First-principles data

crystal & space group & system & functional & remark & ω_max(Γ) [cm⁻¹] & experimental value \\
\hline
Ag2BaSrSb2 & P-4m2 & - & HSE06 & without LO-TO splitting & 151 & - \\
ordered Cd₀.₇₅Hg₀.₂₅S & Cmmm, No. 65 & cell parameters taken from Mg₃HgS₄ & PET-OMat-S (machine-learned potential) & without LO-TO splitting & 305 & - \\
VRu intermetallic & P4/mmm, No. 123 & - & r2SCAN & doubtful; without LO-TO splitting & 66 & - \\
Rb₃TeF & Pm-3m, No. 221 & +3% (001) biaxial strain, out-of-plane dimension fixed & PET-OMAD-S (machine-learned potential) & without LO-TO splitting & 176 & - \\
ZnAgCuSiSTe₃ & P1, No. 1 & - & r2SCAN & without LO-TO splitting & 425 & - \\
LaNb₂Ru₃ intermetallic & P4/mmm, No. 123 & +2.4% (100) biaxial strain, out-of-plane dimension fixed & HSE06 & without LO-TO splitting & 281 & - \\
Hg₄BeSSe₄ & R3m, No. 160 & - & MACE-MPA-0 (machine-learned potential) & without LO-TO splitting & 497 & - \\
Y₂ScInN₄ (yttrium scandium indium nitride) & Cmmm, No. 65 & - & r2SCAN & without LO-TO splitting & 629 & - \\
ZrWS₄ (zirconium tungsten sulfide) & Cm, No. 8 & - & GFN1-xTB (tight binding) & doubtful: it relaxed to a cell whose proportions differ from the given one's by over 8%; without LO-TO splitting & 370 & - \\
CdAg₂SiSeTe₃ & Cm, No. 8 & - & BEEF-vdW & without LO-TO splitting & 355 & - \\
CrIr₃ intermetallic & Pm-3m, No. 221 & +3% uniaxial strain parallel to [111] & PBEsol & without LO-TO splitting & 198 & - \\
cubic CdTe & - & +0.8% uniaxial strain parallel to [110] & bond-order (force field) & without LO-TO splitting & 184 & unstrained CdTe (F-43m): highest zone-centre phonon = 141 cm⁻¹ (Raman scattering) \\
Sn₂Cd₂AsP₃ & C2, No. 5 & - & PET-MAD-S 1.6 (machine-learned potential) & without LO-TO splitting & 326 & - \\
NbPd intermetallic & Pmma, No. 51 & - & MACE-MPA-0 (machine-learned potential) & without LO-TO splitting & 177 & - \\
La₆Sb₃Se₂S & C2/m, No. 12 & -1.5% uniaxial strain parallel to [010] & CHGNet 0.3.0 (machine-learned potential) & without LO-TO splitting & 166 & - \\
ScLuNa₂SeS₃ & Pm, No. 6 & - & MACE-MPA-0 (machine-learned potential) & without LO-TO splitting & 279 & - \\
ordered W₁.₅Mo₀.₅Ru & P4/mmm, No. 123 & - & HSE06 & without LO-TO splitting & 251 & - \\
ZrTa & P4/nmm & - & EAM (force field) & without LO-TO splitting & 188 & - \\
Pt₂CuAl intermetallic & P4/mmm, No. 123 & - & r2SCAN & without LO-TO splitting & 255 & - \\
Rh₂Ni₂Mg₃In intermetallic & Fmmm, No. 69 & - & PBEsol & without LO-TO splitting & 344 & - \\
HfZr₂Pd intermetallic & P4/mmm, No. 123 & - & HISS & without LO-TO splitting & 176 & - \\
Al₃BP₃As & Pmm2, No. 25 & biaxially strained by -1% in the (001) plane & PBEsol & without LO-TO splitting & 649 & - \\
VSnSSe3 & Cm & - & rVV10 & doubtful: it relaxed to a cell whose proportions differ from the given one's by over 8%; without LO-TO splitting & 276 & - \\
MgAgSb (magnesium silver antimonide) & P6₃mc, No. 186 & - & PET-OMAD-S (machine-learned potential) & without LO-TO splitting & 194 & - \\